First-principles data

We ran r2SCAN on GdPd2Al3 (space group P6/mmm) and found that its density is 7.08 g/cm³, its energy above competing phases is -37 meV/atom, its cohesive energy is 4.71 eV/atom and its states at Fermi level is 0.39 per eV per atom.

When CdGa6Te10 (space group C2) is calculated with r2SCAN+rVV10, the flatness of the equilibrium shape is 1.14, the share of the equilibrium shape on its main form of face is 18 % and the mean surface energy of the equilibrium shape is 0.48 J/m².

We ran r2SCAN+rVV10 on the (001) surface of K2NiF4-type Ca2GeO4 (space group I4/mmm) and found that its ionization energy is 4.73 eV.

We ran r2SCAN on the ZrTiIr(013) surface (space group Imma) and found that its surface energy is 2.43 J/m2.

We ran r2SCAN+rVV10 on the LaIr2Ge2(101) surface (space group P4/nmm) and found that its surface energy is 1.68 J/m2.

We ran r2SCAN with independent particles and HSE06's gap on Nd2PdO4 (space group Cmce) (gap: HSE06, wavelength: 589, thickness: 500) and found that its spread of the onset of absorption between polarisations is 0.24 eV, its absorption coefficient at 589 nm is 0.04 per μm, its limiting solar efficiency of a film 500 nm thick is 10.1 % and its electronic permittivity by independent particles is 5.84.

When Al2Te3 (space group R-3c) is calculated with r2SCAN+rVV10, the bulk modulus is 61 GPa.

When MgMnO3 ilmenite is calculated with r2SCAN+U+rVV10, the largest atomic moment is 2.62 μB, the magnetisation is 0.73 T and the lead of parallel spins over the best other order is 2 meV per magnetic atom. Experimentally, it has an ordered moment of 2.527 μB (for Mn, 3 K, powder neutron diffraction).

We ran r2SCAN+rVV10 on Rb2ErCl5 (space group Pnma) and found that its density is 3.55 g/cm³ and its energy above competing phases is 8 meV/atom.

We ran HSE06 on As2Te2Se (space group R-3m) and found that its calculated least direct gap is 0.73 eV and its calculated band gap with spin-orbit coupling is 0.47 eV. Experimentally, As2Te2Se (amorphous) has an optical gap of 0.89 eV (optical absorption edge).

When Sc6OsO12 (space group R-3) is calculated with r2SCAN, the bulk modulus is 178 GPa.

We ran r2SCAN on the InAl2N3(10-10) surface (space group P6_3mc) and found that its ionization energy is 4.73 eV.

We ran r2SCAN on PbHf2O5 (space group Cmmm) and found that its volume is 13.9 Å³/atom.

We ran r2SCAN on Sc4Ni3Rh (space group Pmmm) and found that its density is 6.00 g/cm³, its energy above competing phases is 8 meV/atom, its cohesive energy is 5.05 eV/atom and its states at Fermi level is 0.61 per eV per atom.

We ran r2SCAN on Cu2MgSiSe2S2 (space group C2) and found that its net magnetic moment is 0.00 μB/atom.

We ran r2SCAN on Ca4Al6O12Te (space group I-43m) and found that its net magnetic moment is 0.00 μB/atom.

We ran r2SCAN+rVV10 on the thortveitite-type In2Si2O7(110) surface and found that its ionization energy is 7.61 eV.

We ran HSE06 on RaBe(PO4)F (space group Cc) and found that its calculated band gap is 7.73 eV.

When ZnInPSe (space group R3m) is calculated with HSE06 with spin-orbit coupling where it matters, at 300 K, the density-of-states mass of the holes in HSE06 is 0.54 mₑ.

We ran B3LYP on Zn15GeO16 (space group Cm) and found that its formation energy is -1.60 eV/atom.

When Sb-site Si (Si_Sb) in BiSbTe3 (space group P2/m) is calculated with the study of a defect in HSE06 (with r2SCAN+rVV10's lattice and size correction), the defect's donor level by HSE06, below the conduction-band bottom is 0.60 eV, the defect's acceptor level by HSE06, above the valence-band top is 0.04 eV and the defect's deepest level by HSE06, from the nearer band edge is 0.04 eV.

When SrPd2Ga3 (space group Cmcm) is calculated with r2SCAN, the formation energy is -0.68 eV/atom.

When the Sc4SeS3(010) surface (space group Cmmm) is calculated with r2SCAN+rVV10, the surface energy is 0.79 J/m2.

We ran r2SCAN on BiNbO4 (space group Pnna) and found that its volume is 14.0 Å³/atom. Experiment gives it a volume of 13.83 Å³/atom (diffraction).

When LaLuIr4 (space group F-43m) is calculated with r2SCAN, the shear modulus is 74 GPa and the Young's modulus is 197 GPa.

When monoclinic AlNbO4 is calculated with r2SCAN, the mean energy of the longitudinal polar phonons is 93 meV.

When Co3Ni13 (space group Amm2) is calculated with r2SCAN, the density is 9.24 g/cm³, the energy above competing phases is 38 meV/atom, the cohesive energy is 4.64 eV/atom and the states at Fermi level is 1.31 per eV per atom.

When Ba4Sn11RuO16 (space group P1) is calculated with r2SCAN, the density is 5.88 g/cm³, the energy above competing phases is 176 meV/atom and the cohesive energy is 4.73 eV/atom.

We ran r2SCAN on LiNbO3-type LiOsO3 and found that its net magnetic moment is 0.00 μB/atom.

We ran HSE06 on ZrSe3 (space group P2_1/m) and found that its calculated band gap is 0.70 eV. Measurements on it find an optical gap of 1.25 eV (ZrSe3 type).

We ran r2SCAN on the (130) surface of YNiAg (space group Cmcm) (no spin) and found that its work function is 3.49 eV.

We ran r2SCAN+U on Ca4CoO6 (space group R-3c) and found that its bulk modulus is 124 GPa.